Calculated properties

## Mg2TiPN4 (Fmm2)
optB86b-vdW results
maximum local spin moment: 0.517 μB

## Cs2FeBrF6 (I4/mmm, no. 139), spins ferromagnetic
mTASK results
maximum local spin moment: 4.377 μB

## Ba2MnWO6 (I4/mmm, no. 139)
PBEsol results
remark: not the ground state
maximum local spin moment: 4.316 μB
lab value: Ba2MnWO6 (Fm-3m): ordered moment = 4.5 μB (for Mn, give or take 0.1, at 2 K, by neutron diffraction, on a powder)

## MgFeSn (P4/nmm, no. 129), spins parallel
r2SCAN results
maximum local spin moment: 2.647 μB

## Mg2Sc2MnS6 (C2/m)
r2SCAN results
maximum local spin moment: 4.411 μB

## VTe (Cmcm)
vdW-DF-cx results
maximum local spin moment: 2.004 μB

## Ta2VO6 (P4_2/mnm, no. 136)
PBEsol results
remark: not the ground state
maximum local spin moment: 2.162 μB

## Rb2NaSmCl6 (Fm-3m, no. 225)
PBEsol+SOC results
maximum local spin moment: 4.971 μB
largest absolute orbital contribution to an atom's magnetic moment: 2.432 μB

## HfZrMoTiO8 (P222, no. 16)
r2SCAN+SOC results
maximum local spin moment: 1.621 μB
largest absolute orbital contribution to an atom's magnetic moment: 0.065 μB

## H4FeO2Br2 (C2/m, no. 12), spins parallel
r2SCAN results
maximum local spin moment: 3.627 μB

## Cd2CrAl3O8 (R-3m, no. 166), +2.25% shear strain between [11-20] and [0001]
PBEsol results
maximum local spin moment: 2.415 μB
elastic strain energy: 0.955 meV atom⁻¹
τ: 1.269 GPa

## Ag2CoSnS4 (I-42m, no. 121)
MS-PBEl results
maximum local spin moment: 2.392 μB